DFT results

Mg3Sr2Zn4 (Cmce) / DFT-r2SCAN / interband contribution to ε_2 at 3 eV: 6.8 / interband contribution to ε_2 at 5 eV: 2.6
C4H10Cl4S2Te (P21) / r²SCAN+rVV10 / occupation n_3p per S atom: 4.0 / occupation n_3p per Cl atom: 5.5 / mean energy of the filled chlorine 3p states measured from the valence band edge: -2.19 eV
AlBa2 (I4/mmm) / r²SCAN+rVV10 / absorption cross section per particle volume (C_abs/V) for a small sphere immersed in water, 400 to 700 nm: 34 μm²/μm³ / absorption cross section per particle volume (C_abs/V) for a small sphere immersed in water, 700 to 1350 nm: 8.9 μm²/μm³
Hf3V8W (P3m1) / DFT-r2SCAN / stiffness matrix element C11: 195 GPa / stiffness matrix element C12: 176 GPa / stiffness matrix element C13: 151 GPa / stiffness matrix element C33: 220 GPa / stiffness matrix element C44: 9.9 GPa / stiffness matrix element C14: -3.0 GPa
GeTe2 (Ibam) / r²SCAN+rVV10 / interband contribution to ε_2 at 0.5 eV: 1.6 / interband contribution to ε_2 at 0.75 eV: 1.8 / interband contribution to ε_2 at 1 eV: 3.0 / interband contribution to ε_2 at 1.25 eV: 5.9 / interband contribution to ε_2 at 1.5 eV: 8.0 / interband contribution to ε_2 at 2 eV: 7.5
Ti3Cu2Au2 (I4/mmm) / DFT-r2SCAN / occupation n_3d per Ti atom: 2.9 / centroid of the occupied Ti 3d PDOS (E_F = 0): -1.65 eV / occupation n_3d per Cu atom: 9.7 / centroid of the occupied Cu 3d PDOS (E_F = 0): -3.27 eV / occupation n_5d per Au atom: 9.6 / centroid of the occupied Au 5d PDOS (E_F = 0): -5.44 eV
Tutton salt K2Ni(SeO4)2·6H2O / r²SCAN+U / electric field gradient V_zz at K: 0.73 ×10²¹ V/m² / K quadrupolar asymmetry parameter η_Q: 0.81 / magnitude of the K quadrupole coupling constant: 1.07 MHz / highest NQR transition frequency for K: 0.591 MHz / electric field gradient V_zz at Ni: -3.53 ×10²¹ V/m² / Ni quadrupolar asymmetry parameter η_Q: 0.04
Ca3Rh4Sn4 (I-43m) / DFT-r2SCAN / density of electronic states at ε_F: 0.41 per eV per atom
Ag4Mg (I4/m) / DFT-r2SCAN / density of electronic states at ε_F: 0.27 per eV per atom
As4HfNi4TiZr (Pm) / DFT-r2SCAN / average Bader charge of Hf: 1.62 e / average Bader charge of Zr: 1.64 e / average Bader charge of Ti: 1.42 e / average Bader charge of Ni: -0.21 e / average Bader charge of As: -0.96 e
GaMg2 (Pnma) / DFT-r2SCAN / absorption cross section per particle volume (C_abs/V) for a small sphere immersed in water, 400 to 700 nm: 6.7 μm²/μm³ / absorption cross section per particle volume (C_abs/V) for a small sphere immersed in water, 700 to 1350 nm: 2.5 μm²/μm³
C40H32N2O2 (C2) / r²SCAN+rVV10 / ⟨V_Bader⟩(C): 10.5 Å^3 / ⟨V_Bader⟩(H): 6.3 Å^3 / ⟨V_Bader⟩(O): 16.2 Å^3 / ⟨V_Bader⟩(N): 14.8 Å^3
Li2AgPaS4 (P2/m) / DFT-HSE06 / calculated electronic band gap: 1.4 eV
Pt5AuZn4 (P4/mmm) / DFT-r2SCAN / unscreened Drude plasma energy: 7.09 eV / minimum unscreened plasma energy over polarizations: 6.93 eV / plasmonic figure of merit −ε′/ε″ at 633 nm: 0.42 / α_s (opaque sample): 33 % / light transmittance τ_v of a 10 nm layer: 28 % / spectral width of the hyperbolic regime: 0.00 eV
Cu3PS4 (P-43m) / DFT-r2SCAN / average volume per atom: 17 Å³ per atom; vs experimental value: Cu3PS4 (Pmn21): volume = 17.52 Å³/atom (diffraction)
Bi2K2PaS6 (C2/m) / r²SCAN+rVV10 shifted to the HSE06 gap / calculated offset of the absorption onset above the band gap: 0.19 eV / optical absorption edge at 10 μm⁻¹ (direct transitions only): 4.41 eV / absorption coefficient at 589 nm from direct transitions: 0.00 per μm / ideal solar conversion efficiency of a 0.5 micron thick PV cell without phonon-assisted absorption: 12.3 %
CoSe6Zr3 (R-3) / DFT-r2SCAN / magnetization M: 0.0 μB per atom
Cu2FeGeS4 (I-42m) / DFT-r2SCAN / B/G ratio: 2.41 / speed of sound (longitudinal): 5.45 km/s / sound velocity v_T (shear mode): 2.82 km/s / mean sound speed: 3.15 km/s / Debye temperature T_D: 355 K / κ_L,min: 0.88 W/m-K
RbTl4Br5 (Immm) / r²SCAN + SOC / valence-band spin splitting: 0.00 meV / spin-splitting coefficient α_VB: 0.00 eV Å / CB spin splitting: 0.00 meV / conduction-band spin-splitting coefficient α: 0.00 eV Å
IrNaNiO4 (Imma) / r²SCAN+U / average Bader charge of Na: 0.88 e / average Bader charge of Ni: 1.34 e / average Bader charge of Ir: 1.98 e / average Bader charge of O: -1.05 e
ordered Ba0.5Sr1.5Pt (C2/m) / r²SCAN+rVV10 / stiffness matrix element C11: 27.9 GPa / stiffness matrix element C12: 16.3 GPa / stiffness matrix element C13: 14.4 GPa / stiffness matrix element C22: 40.0 GPa / stiffness matrix element C23: 13.4 GPa / stiffness matrix element C33: 31.8 GPa
MoTa7 (Pmmm) / DFT-r2SCAN / electric field gradient V_zz at Mo: 1.58 ×10²¹ V/m² / Mo quadrupolar asymmetry parameter η_Q: 0.09 / magnitude of the Mo quadrupole coupling constant: 0.838 MHz / highest NQR transition frequency for Mo: 0.251 MHz
CuPtCl4 (C2/c) / r²SCAN+U+rVV10 / average volume per atom: 23 Å³ per atom
Ag6Ca8Sr (R-3) / DFT-r2SCAN / Sr 4d projected DOS at the Fermi level (states/eV per Sr atom): 1.25 / Ca 3d projected DOS at the Fermi level (states/eV per Ca atom): 0.84 / Ag 4d projected DOS at the Fermi level (states/eV per Ag atom): 0.025
C4H8N16O2 (P-1) / r²SCAN+rVV10 / effective hole mass 23° away from the [011] direction: 3.4 mₑ / effective hole mass 15° away from the [01−1] direction: 12 mₑ
AgAsO5Zr (C2/c) / DFT-r2SCAN / calculated direct gap E_g^dir: 2.61 eV
N3Y4 (I4/mmm) / DFT-r2SCAN / unscreened Drude plasma energy: 3.29 eV / minimum unscreened plasma energy over polarizations: 3.15 eV / lowest plasmon energy: 12.78 eV / α_s (opaque sample): 62 % / light transmittance τ_v of a 10 nm layer: 65 % / spectral width of the hyperbolic regime: 0.00 eV
RhNbO4 (Cmmm) / DFT-HSE06 / calculated electronic band gap: 0.8 eV
La2CoGa10 (I4/mmm) / DFT-r2SCAN / La 5d projected DOS at the Fermi level (states/eV per La atom): 0.25 / La 4f projected DOS at the Fermi level (states/eV per La atom): 0.11 / Co 3d projected DOS at the Fermi level (states/eV per Co atom): 0.53 / Ga 4s projected DOS at the Fermi level (states/eV per Ga atom): 0.040 / Ga 4p projected DOS at the Fermi level (states/eV per Ga atom): 0.18
CoNiRhTa (Pmmm) / DFT-r2SCAN / magnitude of m_s(Ta) with SOC: 0.19 μ_B / magnitude of m_s(Co) with SOC: 1.01 μ_B / magnitude of m_s(Ni) with SOC: 0.20 μ_B / net spin magnetic moment including spin–orbit interaction: 0.89 μB per formula unit
RuY8Zn2 (C2/m) / DFT-r2SCAN / density of electronic states at ε_F: 0.53 per eV per atom
SrNi2Sn (R-3m) / DFT-r2SCAN / average Bader charge of Sr: 1.37 e / average Bader charge of Ni: -0.55 e / average Bader charge of Sn: -0.27 e